Calculated properties

## monoclinic CaSiS3 (space group C2/c)
r2SCAN+rVV10 results
shear modulus: 24 GPa
Young's modulus: 62 GPa

## rhombohedral CrSi2N4 (space group R3m)
HSE06 results
calculated band gap: 1.60 eV

## tetragonal calcium hexafluorophosphate (Ca(PF6)2) (space group P-4m2)
r2SCAN+rVV10 results
net moment: 0.00 μB per atom

## orthorhombic K2H2C(CO3) (space group Cmcm)
r2SCAN+rVV10 results
volume: 13.9 Å³ per atom

## orthorhombic Mg5Zn2AlSbTe7 (space group Pmm2), carriers: holes
HSE06 results
remark: or more
hole mass in HSE06, in the heaviest direction: 50 mₑ

## monoclinic CoVO4 (space group Cc)
r2SCAN+U results
density: 5.16 g/cm³
energy above competing phases: 68 meV/atom

## tetragonal Ti2PdBi (space group I4/mmm)
r2SCAN results
density: 7.64 g/cm³
cohesive energy: 4.12 eV/atom
states at Fermi level: 0.763 per eV per atom

## triclinic RbGa4O(OH)3F8 (space group P1)
r2SCAN results
energy of formation: -2.32 eV per atom

## Ba3Sc4O9 (space group R-3)
r2SCAN results
energy of formation: -3.52 eV per atom

## tetragonal CaY4Cu4Zn (space group P4/m), (130) surface plane
r2SCAN results
surface energy: 1.10 J/m²

## hexagonal MgBe3Te4 (space group P6_3mc)
r2SCAN+rVV10 results
shear modulus: 28 GPa
Young's modulus: 72 GPa

## orthorhombic K3Gd3O5NH (space group Cmc2_1)
HSE06 results
calculated least direct gap: 4.63 eV
calculated band gap with spin-orbit coupling: 4.61 eV

## monoclinic La2MgSiN4 (space group P2_1/m), (010) surface plane
r2SCAN+rVV10 results
semilocal ionisation energy: 5.44 eV
semilocal electron affinity: 4.00 eV

## tetragonal Ag3Sn5P6 (space group I-42m), (110) surface plane
r2SCAN results
remark: perhaps lowered by a distortion
surface energy: 0.67 J/m²

## Zr3TlP2S2 (space group R-3m), (0001) surface
r2SCAN results
work function: 2.52 eV

## rhombohedral Pb3Ir4O14 (space group R-3m), (0001) surface plane
r2SCAN results
surface energy: 1.22 J/m²

## cubic magnesium polonide (MgPo) (space group F-43m)
r2SCAN+rVV10 results
density: 5.33 g/cm³
energy above competing phases: -367 meV/atom
cohesive energy: 2.86 eV/atom
measured: MgPo (NiAs type, P63/mmc): density 6.7 g/cm³ (calculated from lattice parameters)

## hexagonal PdBi (space group P6_3/mmc)
r2SCAN results
density: 11.57 g/cm³
energy above competing phases: -47 meV/atom
cohesive energy: 3.49 eV/atom
states at Fermi level: 0.42 per eV per atom
measured: density 11.88 g/cm³ (sobolevskite, X-ray density)

## Sc10MgZr5Ru10Ag9 (space group I4), (001) surface, slab: large
the study of adsorption in BEEF-vdW (on RPBE's structures) results
spread of the adsorption energy of H over BEEF-vdW's ensemble: 0.15 eV
spread of the adsorption energy of CO over BEEF-vdW's ensemble: 0.09 eV
spread of the adsorption energy of H less that of CO over BEEF-vdW's ensemble: 0.14 eV

## SmInO3 (space group Pnma)
HSE06 results
remark: 4f levels left out
calculated least direct gap: 4.25 eV
calculated band gap with spin-orbit coupling: 4.25 eV
measured: band gap 4.12 eV (orthorhombic perovskite, ceramic, diffuse reflectance spectroscopy), optical gap 4.12 eV (powder, diffuse reflectance)

## monoclinic HfW3Cl10 (space group C2/m)
r2SCAN+rVV10 results
density: 4.59 g/cm³
energy above competing phases: 13 meV/atom
cohesive energy: 4.57 eV/atom

## Tl2HfO3 (space group P21/m)
r2SCAN results
calculated band gap: 1.99 eV

## triclinic Cu5PdGe5O14(CO4) (space group P1)
r2SCAN+U results
largest atomic moment: 0.70 μB
magnetisation: 0.00 T
lead of parallel spins over the best other order: -20 meV per magnetic atom

## tetragonal Mg15BeO16 (space group P4_2/mmc)
r2SCAN0 results
volume: 9.2 Å³ per atom

## orthorhombic Ac3MgIr (space group Imm2)
r2SCAN+rVV10 results
bulk modulus: 43 GPa

## hexagonal Mg2ZnBN3 (space group P6_3/mmc), neutral V_{N} center, under nitrogen-rich conditions
r2SCAN results
defect formation energy: 3.26 eV

## BeSiP2 (space group P-4m2)
r2SCAN results
shear modulus: 77 GPa
Young's modulus: 185 GPa

## monoclinic Pb2WO5 (space group C2/m)
HSE06 results
calculated band gap: 3.99 eV
measured: optical gap 3.9 eV (at an unstated temperature, by ultraviolet and visible reflectance, on a powder)

## Np2Te3 (space group R-3m)
HSE06 results
calculated least direct gap: 1.89 eV
calculated band gap with spin-orbit coupling: 1.30 eV

## triclinic Mg5Be11Ga2Te18 (space group P1)
HSEsol results
energy of formation: -0.54 eV per atom

## monoclinic GeTeO5 (space group P2_1/c)
r2SCAN+rVV10 results
mean electron mass: 0.29 electron masses

## tetragonal Zr2Cd3 (space group I4/mmm)
r2SCAN results
remark: the magnetic order is undecided
net moment: 0.29 μB per atom